First-principles data

Compound  Space group  Case  Functional  Remark  Result  expt.
B2 TiRu  -  -  r²SCAN+D4  -  formation energy -0.84 eV/atom  formation enthalpy -154 kJ/mol (calorimetry)
orthorhombic La4FeSb2Se10  #57  -  HSE06+D3  D3 may have made this false  spin moment of Fe 3.39 μB  -
β-BeI2  -  -  PET-OMat (a learned potential that was trained on PBE), at its own relaxed structure and not DFT's  -  formation energy -0.58 eV/atom  BeI2 (phase not stated): formation enthalpy -192.46 kJ/mol
malayaite (CaSnSiO5)  -  on the r2SCAN structure  AFQMC  in a supercell of 16 atoms, carried to the infinite crystal by the RPA  volume 12.2 Å³/atom  volume 12.17 Å³/atom (diffraction)
orthorhombic Re3B  #63  -  BEEF-vdW  -  lattice constant a 2.910 Å; lattice constant b 9.395 Å; lattice constant c 7.337 Å  a = 2.89, b = 9.313, c = 7.258 Å (diffraction, on the paper's own axes)
FeAl  Pm-3m  -  PBE+D3  -  net magnetic moment 0.34 μB/atom  -
BiSeI  Pnma  -  revPBE+D3  -  volume 30.9 Å³/atom  volume 32.34 Å³/atom (293 K, diffraction)
NdAlO3  R-3c  -  HSEsol  -  formation energy -3.52 eV/atom  formation enthalpy -1794.1 kJ/mol (perovskite, 298 K)
scheelite SrWO4  #88  -  revPBE  of the electrons alone, at long wavelengths  refractive index 1.82; birefringence 0.00599  refractive index 1.9157 (scheelite, single crystal, at 435.8 nm, along c, minimum deviation prism)
CsBi4Te6  C2/m  -  r²SCAN+rVV10  -  computed band gap 0.54 eV  band gap 0.1 eV (powder, 295 K, infrared diffuse reflectance)
InSb  -  -  HSEsol  without LO-TO splitting  highest zone-center phonon frequency 183 cm-1  highest zone-centre phonon 184.8 cm⁻¹
tetragonal La3Si2  #127  -  RPBE  -  formation energy -0.62 eV/atom  -